| compound | symmetry | system | method | remark | result | experiment |
|---|---|---|---|---|---|---|
| AgAl | P-6m2 | (0001) biaxial strain, ε = +1.6% | PBEsol | - | average volume per atom 17 Å³/atom | unstrained AgAl (R-3m): volume 17.18 Å³/atom (diffraction) |
| Ba$_3$ZrTi$_2$O$_9$ | P4mm | at a pressure of 10 GPa | PBEsol | - | volume change -5.204 % | - |
| HfSSe | P-3m1 | - | HSE06 | - | calculated E$_{gap}$ 1.0 eV | - |
| bridgmanite (MgSiO3) | Pnma | at 2.5 GPa | rigid-ion Morse (force field) | - | enthalpy relative to the Cm phase -134.0 meV per atom | - |
| Zn$_2$SSe | P3m1 | (0001) biaxial strain, ε = -1.5% | HSE06@PBE | - | calculated E$_g$^dir 2.555 eV | - |
| WMoS$_3$Se | P3m1 | - | GFN1-xTB (tight binding) | doubtful: it relaxed to a cell whose proportions differ from the given one's by over 8% | average volume per atom 18 Å³/atom | - |
| Na$_3$CoO$_3$ | I-43m | -0.75% axial strain in the [001] direction | SevenNet-l3i5 (machine-learned potential) | - | average volume per atom 16 Å³/atom | unstrained Na3CoO3 (P-1): volume 13.78 Å³/atom (diffraction) |
| TiCu | C2/m | - | EAM (force field) | doubtful: it relaxed to a cell whose proportions differ from the given one's by over 8% | bulk modulus K 105 GPa | - |
| WMn | Pm-3m | - | r2SCAN | doubtful: it includes the strain energy of another functional's geometry | structural energy difference relative to the Cmmm form 123.8 meV per atom | - |
| Fe$_6$Co$_6$PtNi | P4mm | - | r2SCAN | - | magnetic moment per atom 2.1 μ_B/atom | - |
| NbWV$_2$O$_8$ | Cmm2 | +2.4% biaxial strain in (100), no Poisson relaxation | PBEsol | - | magnetic moment per atom 0.3 μ_B/atom | - |
| TaNbN | Cm | +0.8% axial strain in the [100] direction | r2SCAN | - | first-shell Ta bond distance (max.) 2.166 Å; average lateral strain -0.222 % | - |